Computed values

- MgPd5Sn [P4/mmm]: PET-OMat-S (machine-learned potential) bulk elastic modulus 119 GPa
- Sr2MgBr6 [C2/m]: PET-MAD-S 1.6+D3(BJ) (machine-learned potential) bulk elastic modulus 26 GPa
- orthorhombic C3CrTaTi [#44]: SevenNet-0 (machine-learned potential) bulk elastic modulus 269 GPa
- SrPd2O6 [P-31m]: PBEsol bulk elastic modulus 96 GPa
- cubic AlLiNiSc [#216]: HSE06 bulk elastic modulus 93 GPa
- Co2Pd5Ni5 [C2/m]: EAM (force field) bulk elastic modulus 159 GPa
- VFe3 [Pm-3m]: PBEsol (remark: doubtful) bulk elastic modulus 245 GPa
- MgZrNi4 [F-43m]: EAM (force field) bulk elastic modulus 144 GPa
- TiAg [Pm-3m]: PBEsol bulk elastic modulus 125 GPa
- tetragonal As2CuIn3S2 [#115]: PET-MAD-S 1.6 (machine-learned potential) bulk elastic modulus 60 GPa
- orthorhombic Ag2S2SnTe [#44]: PET-OMat-S (machine-learned potential) bulk elastic modulus 42 GPa
- tetragonal Fe4Ga5Ir [#123]: SevenNet-l3i5 (machine-learned potential) bulk elastic modulus 122 GPa
- orthorhombic Ag3NiPt3Sn [#38]: SevenNet-l3i5 (machine-learned potential) bulk elastic modulus 155 GPa
- orthorhombic Cu4Nb3Ru5 [#47]: r2SCAN bulk elastic modulus 235 GPa
- tetragonal CaSr4Zn [#123]: PBEsol bulk elastic modulus 16 GPa
- chalcopyrite copper indium ditelluride: PET-OMAD-S+D3(BJ) (machine-learned potential) bulk elastic modulus 55 GPa; vs experiment: bulk modulus = 36 GPa
- Fe3Pd4 [R3]: EAM (force field) bulk elastic modulus 184 GPa
- tetragonal GaNi3 [#139]: CHGNet 0.3.0 (machine-learned potential) (remark: doubtful: it relaxed to a cell whose proportions differ from the given one's by over 8%) bulk elastic modulus 174 GPa
- tetragonal Ni3PtY4 [#139]: SevenNet-l3i5 (machine-learned potential) bulk elastic modulus 85 GPa
- orthorhombic CoMoTi [#44], cell parameters taken from WMoCo: PBEsol bulk elastic modulus 195 GPa
- Nb8Pb [I4/mmm]: r2SCAN bulk elastic modulus 160 GPa
- IBrCl2 [P-1]: vdW-DF-C09 bulk elastic modulus 18 GPa
- rhombohedral CuPtSrZn [#160]: PET-OMat-S (machine-learned potential) bulk elastic modulus 52 GPa
- tetragonal PdRu3Ti8 [#123]: PET-OMat-S (machine-learned potential) bulk elastic modulus 151 GPa
- orthorhombic CrIr2 [#63]: SevenNet-0 (machine-learned potential) bulk elastic modulus 296 GPa
- tetragonal Co2P2Y [#129]: PET-OMat-S (machine-learned potential) bulk elastic modulus 157 GPa
- tetragonal CrFe5Si2 [#139]: PBEsol (remark: doubtful) bulk elastic modulus 247 GPa
- cubic CoInMgZr [#216]: LDA bulk elastic modulus 127 GPa
- cubic Cl6GaY [#225]: SevenNet-0 (machine-learned potential) bulk elastic modulus 36 GPa
- ZrSn2Te6 [P-3m1]: r2SCAN+D3(BJ) bulk elastic modulus 27 GPa
- NiMg3 [Pm-3m]: PET-OMat-S (machine-learned potential) bulk elastic modulus 61 GPa
- monoclinic MoS6Se2V3 [#12]: PET-MAD-S 1.6 (machine-learned potential) bulk elastic modulus 71 GPa